Task: estimate the DFT (LDA) result for rock-salt GaN ((001) plane strained biaxially by -4.5%) (remark: without LO-TO splitting).
Answer: highest Γ-point phonon frequency 448 1/cm
Experiment gives unstrained GaN (F-43m) a highest zone-centre phonon of 552 cm⁻¹.

Q: What does MACE-MPA-0 (machine-learned potential) give for LaLuAl₂O₆ (P-3m1, trigonal) (remark: without LO-TO splitting)?
A: The highest Γ-point phonon frequency is 831 1/cm.

Q: What does DFT-PBEsol give for Cr3Si-type V₃As ((110) plane strained biaxially by +1.5%) (remark: without LO-TO splitting)?
A: The highest Γ-point phonon frequency is 298 1/cm.

Q: What does DFT-PBEsol give for Pb3S2Se (P-3m1) (remark: without LO-TO splitting)?
A: The highest Γ-point phonon frequency is 228 1/cm.

Task: estimate the EAM (force field) result for B2 CoAl (Pm-3m) (on the lattice of CoFe) (remark: without LO-TO splitting).
Answer: highest Γ-point phonon frequency 363 1/cm

Task: estimate the DFT-PBEsol result for In₂GaSb₂P (Imm2, orthorhombic) (remark: without LO-TO splitting).
Answer: highest Γ-point phonon frequency 287 1/cm

Task: estimate the PET-MAD-S 1.6 (machine-learned potential) result for SiGe (Pmma) (+1.2% uniaxial strain along [001]) (remark: without LO-TO splitting).
Answer: highest Γ-point phonon frequency 477 1/cm
In experiments on Si0.5Ge0.5 (diamond-type random alloy, Fd-3m), the highest zone-centre phonon is 490 cm⁻¹ (film, 300 K, Raman scattering).

Task: estimate the SevenNet-l3i5 (machine-learned potential) result for MgRuO₃ (R-3, rhombohedral) (remark: without LO-TO splitting).
Answer: highest Γ-point phonon frequency 599 1/cm

Task: estimate the DFT-PBEsol result for B2 KBr (remark: without LO-TO splitting).
Answer: highest Γ-point phonon frequency 90 1/cm
As measured, KBr (Fm-3m) has a highest zone-centre phonon of 115 cm⁻¹ (film, far-infrared transmission).

Q: What does DFT-PBE give for Na₂LiInP₂ (P-4m2, tetragonal) (remark: without LO-TO splitting)?
A: The highest Γ-point phonon frequency is 360 1/cm.

Task: estimate the DFT-r2SCAN result for a 2D sheet of AgBiPCl (both in-plane lattice constants changed by -1%) (remark: without LO-TO splitting).
Answer: highest Γ-point phonon frequency 307 1/cm

Task: estimate the DFT-PBE result for PtAgCu₂ (P4/mmm, tetragonal) (remark: without LO-TO splitting).
Answer: highest Γ-point phonon frequency 231 1/cm

Task: estimate the DFT-PBE result for KBBF (KBe₂BO₃F₂) (R32, rhombohedral) ((0001) plane strained biaxially by -2.25%) (remark: without LO-TO splitting).
Answer: highest Γ-point phonon frequency 1331 1/cm

Task: estimate the SevenNet-l3i5 (machine-learned potential) result for AlInGaN3 (I4mm) (remark: without LO-TO splitting).
Answer: highest Γ-point phonon frequency 664 1/cm

Q: What does SevenNet-0+D3(BJ) (machine-learned potential) give for Ga₄TeSeS₂ (P3m1, trigonal) (remark: without LO-TO splitting)?
A: The highest Γ-point phonon frequency is 291 1/cm.

Task: estimate the PET-OMat-S (machine-learned potential) result for ordered AlAs₀.₅Sb₀.₅ (Pmn2₁, orthorhombic) (in the Ga₂AsSb lattice) (remark: without LO-TO splitting).
Answer: highest Γ-point phonon frequency 353 1/cm

Task: estimate the PET-OMat-S (machine-learned potential) result for Mg₂CdZn₃O₆ (R3, rhombohedral) (uniaxial [0001] strain of +2.4%) (remark: without LO-TO splitting).
Answer: highest Γ-point phonon frequency 552 1/cm

Task: estimate the PET-OMat-S (machine-learned potential) result for RuCu₂Al (Fm-3m, cubic) (remark: without LO-TO splitting).
Answer: highest Γ-point phonon frequency 266 1/cm

Task: estimate the AM05 result for ordered CoGa₀.₅Al₀.₅ (P4/mmm, tetragonal) (remark: without LO-TO splitting).
Answer: highest Γ-point phonon frequency 376 1/cm

Q: What does DFT-PBE give for BePb₂S₂Se (P3m1, trigonal) (remark: without LO-TO splitting)?
A: The highest Γ-point phonon frequency is 384 1/cm.

Q: What does PET-MAD-S 1.6 (machine-learned potential) give for In2Al5P2As5 (R3m) (remark: without LO-TO splitting)?
A: The highest Γ-point phonon frequency is 443 1/cm.

Q: What does PET-OMAD-S (machine-learned potential) give for Li₂SnMoO₆ (R-3, rhombohedral) ((0001) plane strained biaxially by -4.5%) (remark: without LO-TO splitting)?
A: The highest Γ-point phonon frequency is 848 1/cm.

Q: What does MACE-MPA-0 (machine-learned potential) give for TiFe₂Co₂Ni₇ (P-4m2, tetragonal) (remark: without LO-TO splitting)?
A: The highest Γ-point phonon frequency is 265 1/cm.

Task: estimate the PET-OMat-S (machine-learned potential) result for Co₄InTl (P-6m2, hexagonal) (remark: without LO-TO splitting).
Answer: highest Γ-point phonon frequency 239 1/cm

Task: estimate the DFT-PBE result for Pb₂SnTiO₆ (Amm2, orthorhombic) (remark: without LO-TO splitting).
Answer: highest Γ-point phonon frequency 802 1/cm

Task: estimate the revPBE+D3(BJ) result for BeSe (P4₂/mnm, tetragonal) (remark: without LO-TO splitting).
Answer: highest Γ-point phonon frequency 588 1/cm
Measurements on BeSe (F-43m) find a highest zone-centre phonon of 501 cm⁻¹ (film, Raman scattering).

Task: estimate the PET-OMat-S (machine-learned potential) result for B₂NP (P3m1, trigonal) ([0001] axis strained by +3%, remaining dimensions unchanged) (remark: without LO-TO splitting).
Answer: highest Γ-point phonon frequency 865 1/cm

Q: What does DFT-PBEsol give for cubic ZnS ([111] axis strained by +2%, remaining dimensions unchanged) (remark: without LO-TO splitting)?
A: The highest Γ-point phonon frequency is 272 1/cm.
Experimentally, unstrained ZnS (F-43m) has a highest zone-centre phonon of 278 cm⁻¹ (at 16 K, by Raman scattering).

Q: What does DFT-PBEsol give for SrTi₂ZrO₆ (P4/mmm, tetragonal) (remark: without LO-TO splitting)?
A: The highest Γ-point phonon frequency is 818 1/cm.

Q: What does MACE-MPA-0+D3(BJ) (machine-learned potential) give for ordered In₀.₅Ga₀.₅S (P-6m2, hexagonal) (remark: without LO-TO splitting)?
A: The highest Γ-point phonon frequency is 329 1/cm.

Task: estimate the GFN1-xTB (tight binding) result for 2H-WSSe (under +4.5% shear between [1-100] and [11-20]) (remark: without LO-TO splitting).
Answer: highest Γ-point phonon frequency 420 1/cm
In the lab, WSSe (Janus 2H-type monolayer, P3m1) shows a highest zone-centre phonon of 420 cm⁻¹ (monolayer, 298 K, Raman).

Task: estimate the CHGNet 0.3.0 (machine-learned potential) result for rutile-type ZrO₂ (remark: without LO-TO splitting).
Answer: highest Γ-point phonon frequency 729 1/cm
In experiments on ZrO2 (monoclinic, P21/c), the highest zone-centre phonon is 757 cm⁻¹ (highest Raman-active mode, Raman spectroscopy).